Computed values

Calculations on ilmenite-type cadmium titanium oxide (+1% isotropic strain within the (0001) plane) with DFT-LDA yield a volume of 11.6 Å³/atom. As measured, unstrained CdTiO3 (R-3) has a volume of 11.85 Å³/atom (diffraction).

Calculations on C₅Ta₄W (#166) with DFT (PBEsol) yield a volume of 10.8 Å³/atom.

Calculations on GaAl7P8 (Pm) (+1% uniaxial strain along [010]) with DFT (PBEsol) yield an electron effective mass of 0.31 m_e.

With rev-vdW-DF2, we obtain for AlPS4 (I222) a volume of 24.1 Å³/atom. Measurements on AlPS4 (P222) find a volume of 23.99 Å³/atom (diffraction).

With DFT (PBEsol), we obtain for As₃Ga₅Sb₂ (#8) a shortest distance from Sb to its first shell of neighbours of 2.602 Å and a longest distance from Sb to its first shell of neighbours of 2.641 Å.

Calculations on Ge₂HfO₈Zr (#82) (+2% isotropic strain within the (001) plane) with SevenNet-0 (machine-learned potential) yield a volume of 10.9 Å³/atom.

With r2SCAN meta-GGA, we obtain for LiAgSbNbO6 (R3) a volume of 11.4 Å³/atom.

With optB88-vdW, we obtain for GaAlN2 (Cm) (Cm order with 44% unlike pairs) (remark: doubtful: it includes the strain energy of another functional's geometry) a formation energy of -1.13 eV/atom.

Calculations on Ge₇Se₈Sn (#8) (+0.8% isotropic strain within the (001) plane) with rVV10 (remark: doubtful) yield an electron effective mass of 0.42 m_e.

Calculations on a sheet of GeBiSbS4 with HSE06 hybrid DFT yield an electron affinity of 4.75 eV.

With DFT (PBEsol), we obtain for PdZnAl6 (Pmmm) a lattice constant a of 2.860 Å, a lattice constant b of 5.595 Å, a lattice constant c of 7.704 Å, a density of 4.494 g/cm³, a mean distance to the nearest neighbour of 2.713 Å and a shortest distance from Pd to its first shell of neighbours of 2.682 Å.

Calculations on GeHf₅N₈ (#82) with HSE06@PBE yield a calculated smallest direct gap of 3.149 eV.

With DFT (PBE), we obtain for Cs2AgInCl6 double perovskite (Fm-3m) (at 1 GPa) a lowest optical phonon at the zone centre (negative if imaginary) of 32.49 cm⁻¹ and a birefringence (extraordinary less ordinary index) of 0.000.

Calculations on Ca₃CdCl₁₂Rb₄ (#229) with DFT-LDA yield an electron effective mass of 0.45 m_e.

With DFT (PBEsol), we obtain for FeO₆Sr₂V (#123) (at 16 gigapascals) a density of states within about 0.2 eV of the Fermi level of 0.242 states/eV per atom, a spin polarisation near the Fermi level of -40.64 % and a largest spin moment on one atom of 2.325 μB.

Calculations on FeCl2 (R-3m) (+1.5% biaxial strain in the (0001) plane) with vdW-DF2 yield a magnetic moment of 1.33 μB/atom. When unstrained FeCl2 (R-3m) is measured, the saturation moment per atom is 1.467 μB (single crystal, in a saturating field, 4.2 K, saturation magnetisation above the metamagnetic transition).

Calculations on rock-salt strontium selenide (#225) (uniaxial strain ε = -2.4% along [001]) with PBE+D3(BJ) yield a hole mass (harmonic mean over directions) of 0.438 m_e, an energy relative to the unstrained cell of 6.313 meV/atom and a uniaxial stress, positive in tension of -2.957 GPa.

With DFT (PBE), we obtain for α-lithium hexahydroaluminate (remark: doubtful) an electron effective mass of 0.67 m_e.

Calculations on neodymium(III) oxide (Nd₂O₃) (#164) (+1.5% isotropic strain within the (0001) plane) with PET-OMat-S (machine-learned potential) yield an energy relative to the unstrained cell of 4.764 meV/atom and a mean in-plane stress, positive in tension of 3.255 GPa.

With DFT (PBEsol), we obtain for Ge₂NiZr (#31) (+1% isotropic strain within the (010) plane) a longest distance from Zr to its first shell of neighbours of 3.113 Å and a strain normal to the (010) plane of -1.037 %.

With DFT (PBEsol), we obtain for Ge₂PbSi (#115) (remark: doubtful: differences from other cells or methods may come from unequal k-meshes, smearings or other settings) an elastic constant C44 of 37.04 GPa, a Poisson's ratio (Hill average) of 0.275, a longitudinal speed of sound in a polycrystal of 3.959 km/s, a transverse speed of sound in a polycrystal of 2.205 km/s and an elastic Debye temperature of 247.3 K.

Calculations on HgZnS2 (P3m1) with DFT (PBE) yield a formation energy of -0.42 eV/atom.

Calculations on CNNbTa (#160) (-1% isotropic strain within the (0001) plane) with MACE-MPA-0 (machine-learned potential) yield a volume of 11.1 Å³/atom.

With SevenNet-l3i5 (machine-learned potential), we obtain for AlInP₂ (#160) ([112̄0] axis strained by +2.4%, remaining dimensions unchanged) an energy relative to the unstrained cell of 4.753 meV/atom and a uniaxial stress, positive in tension of 2.698 GPa.

Calculations on A-type yttria (#164) with SevenNet-l3i5+D3(BJ) (machine-learned potential) yield a volume of 13.6 Å³/atom. As measured, Y2O3 (Ia-3) has a volume of 14.90 Å³/atom (295 K, diffraction).

With PET-OMAD-S (machine-learned potential), we obtain for Ta2MoRu3Si3 (Amm2) a lowest optical phonon at the zone centre (negative if imaginary) of 92.73 cm⁻¹.

Calculations on HgSe₂Sn (#115) with MS2 yield a volume of 33.2 Å³/atom.

With DFT (PBEsol), we obtain for Ag₄BrCl₄Cs₂I (#6) a volume of 31.0 Å³/atom.

With DFT-LDA, we obtain for MoS₄W (#187) a calculated smallest direct gap of 1.615 eV. When Mo0.5W0.5S2 (alloy, P63/mmc) is measured, the smallest direct gap is 1.86 eV (300 K, A exciton transition energy, exciton binding not added).

With PBE+D3, we obtain for tin(IV) selenide (SnSe₂) (#227) (lattice parameters set to SnS₂ values) (remark: doubtful) a density of states within about 0.4 eV of the Fermi level of 0.201 states/eV per atom.

Calculations on AuCoMg (#38) (at 5 gigapascals) with DFT (PBEsol) yield a magnetic moment of 0.48 μB/atom.

With SevenNet-l3i5 (machine-learned potential), we obtain for Al₂AsN (#8) (biaxially strained by +1% in the (010) plane, cell otherwise fixed) an energy relative to the unstrained cell of 2.179 meV/atom and a mean in-plane stress, positive in tension of 2.156 GPa.